pyrochlore Lu2Ti2O7, +0.5% biaxial strain in the (001) plane by hybrid DFT (HSE06) → calculated minimum vertical band gap 4.304 eV
SrBe2As2 (space group No. 139) by PBEsol+D3 → calculated minimum vertical band gap 0.698 eV
Sr2PtH4 (space group No. 139), -2% biaxial strain in the (001) plane by hybrid DFT (HSE06) → calculated minimum vertical band gap 1.750 eV, energy difference ΔE with respect to the unstrained lattice 3.601 meV/atom, average in-plane stress (σxx + σyy)/2 (tensile > 0) -2.013 GPa
CdSiP2 chalcopyrite by hybrid DFT (HSE06) → calculated minimum vertical band gap 2.031 eV; vs experiment: smallest direct gap 2.65 eV (298 K)
CsAuC2 (space group P4/mmm) by QSGW → calculated minimum vertical band gap 4.523 eV
Ag2AlBS4 (space group No. 82), +1.5% biaxial strain in the (001) plane, other dimensions held by PBEsol0 → calculated minimum vertical band gap 3.861 eV
α-SnSe, +0.8% uniaxial strain along [100] by GW (G0W0 from r2SCAN) → calculated minimum vertical band gap 1.404 eV; vs experiment: unstrained SnSe (Pnma): smallest direct gap 1.3 eV
LiAgAl2Se4 (space group No. 82) by HSEsol → calculated minimum vertical band gap 3.152 eV, shear modulus (VRH average) 19.70 GPa, E_Hill 52.32 GPa, single-crystal elastic constant C11 69.40 GPa, single-crystal elastic constant C12 39.16 GPa, single-crystal elastic constant C13 43.82 GPa
ordered Mg0.5Zn0.5S (space group No. 166) by RS-DDH → calculated minimum vertical band gap 3.801 eV
HfSnTe4 (space group No. 82) by HISS+SOC → calculated minimum vertical band gap 1.287 eV
ordered Mg0.25Cd0.75Se0.25Te0.75 (space group No. 156), +1.5% uniaxial strain along [11-20] by hybrid DFT (HSE06) → calculated minimum vertical band gap 1.369 eV, energy difference ΔE with respect to the unstrained lattice 0.918 meV/atom, longitudinal stress in uniaxial tension (+) or compression (−) 0.587 GPa
Ga2PAs (space group P21/m) by evGW0@r2SCAN → calculated minimum vertical band gap 0.987 eV; vs experiment: GaP0.5As0.5 (alloy, F-43m): smallest direct gap 2.04 eV (polycrystal, 1e+17 carriers per cm³, 300 K, electroreflectance)
Rb3InP2 (space group No. 72), on the lattice of K3InP2 by hybrid DFT (HSE06) → calculated minimum vertical band gap 1.620 eV
Ga2AlP2As (space group No. 119), -2.25% biaxial strain in the (001) plane, other dimensions held by DD-RSH-CAM → calculated minimum vertical band gap 2.447 eV
Ba2LaSbO6 (space group No. 225) by hybrid DFT (HSE06) → calculated minimum vertical band gap 5.812 eV
magnesite (MgCO3) (space group R-3c) by hybrid DFT (HSE06) → calculated minimum vertical band gap 7.572 eV
SrMgZn2F8 (space group Cmmm), +0.8% biaxial strain in the (001) plane by TASK → calculated minimum vertical band gap 7.634 eV
Sc6WO12 (space group No. 148), on the lattice of Ti6WO12 by DFT (r2SCAN) → calculated minimum vertical band gap 3.690 eV
MgTe (space group No. 160), -1% biaxial strain in the (0001) plane by r2SCAN0 (remark: doubtful: the k-mesh, or the interpolation on it, may be too coarse) → calculated minimum vertical band gap 4.375 eV; vs experiment: unstrained MgTe (F-43m): band gap 3.5 eV (quoted in the Experimental column of Table 1)
KRbNaBiF6 (space group No. 216) by hybrid DFT (HSE06) → calculated minimum vertical band gap 6.367 eV
ordered Sn0.25Si0.125Ge0.625 (space group No. 8) by r2SCAN+rVV10 (remark: doubtful: the gap is so narrow that the bands may be crossed or inverted) → calculated minimum vertical band gap 0.048 eV
ZrRu2Si (space group Fm-3m) by GW (G0W0 from r2SCAN) → calculated minimum vertical band gap 0.920 eV
ordered Mg0.5Zn0.25Cd0.25Te (space group No. 6) by B1WC → calculated minimum vertical band gap 2.369 eV
SrSiN2 (space group No. 122), on the lattice of SrGeN2 by revM06 → calculated minimum vertical band gap 6.020 eV; vs experiment: unstrained SrSiN2 (P21/c): band gap 4.2 eV (powder, diffuse reflectance)